keatite (SiO$_{2}$), under uniaxial strain of -1.5% in the [001] direction by r2SCAN → calculated min. direct gap 6.287 eV; vs experiment: unstrained SiO2 (P42/mnm): optical gap = 8.75 eV (single crystal, 290 K, optical absorption threshold)
CoNiSi2 (Pmc21) by WC → near-Fermi-level density of states (DOS, window half-width ≈ 0.2 eV) 0.336 states/eV per atom
Mn$_{2}$Pd$_{12}$BiSb (I4/mmm, No. 139), treated as non-magnetic by revTPSS (remark: doubtful: it includes the strain energy of another functional's geometry) → total energy relative to the ferromagnetically initialized calculation 2161 meV per Mn atom
Ni$_{6}$InSn$_{2}$ (C2/m, No. 12) by PBEsol → average distance from the Ni site to its first coordination shell 2.641 Å
Co$_{4}$RuNi (P-6m2, No. 187) by MS-B86bl → near-Fermi-level density of states (DOS, window half-width ≈ 0.2 eV) 0.786 states/eV per atom, spin polarisation near the Fermi level -37.27 %, largest local spin magnetic moment μ$_{spin}$ 1.840 μ_B
4H-Ag, under uniaxial strain of -1% in the [0001] direction by PBEsol → atomic volume 16.6 Å3/atom; vs experiment: unstrained Ag (P63/mmc): volume = 18.04 Å³/atom (diffraction)
Pt$_{5}$NiZn$_{4}$ (P4/mmm, No. 123) by WC → atomic volume 13.8 Å3/atom
defect pyrochlore PbSnO$_{3}$ by N12 → reflectivity R(λ = 589 nm) 17.37 %, optical constant n at 589 nm 2.261, Im(ñ) at 589 nm 0.558, optical constant n at 193 nm 2.043, Im(ñ) at 193 nm 1.036
Ti$_{3}$Co$_{5}$ (Cmmm, No. 65), under uniaxial strain of +0.5% in the [001] direction by r2SCAN → magnetic moment per atom 0.25 Bohr magnetons per atom
Cs$_{2}$AgAuTe$_{2}$ (P-6m2, No. 187) by HSE12 → calculated energy gap 0.46 eV
BiTaO4 (I41/amd) by LC-ωPBE → strong-absorption edge at α = 10 × 10⁴ cm⁻¹ 9.969 eV, reflectivity R(λ = 589 nm) 8.154 %, optical constant n at 589 nm 1.799, Im(ñ) at 589 nm 0.000, optical constant n at 193 nm 1.949, Im(ñ) at 193 nm 0.000
Ag$_{2}$ZnGeSe$_{2}$Te$_{2}$ (P1, No. 1) by r2SCAN → near-Fermi-level density of states (DOS, window half-width ≈ 0.4 eV) 0.360 states/eV per atom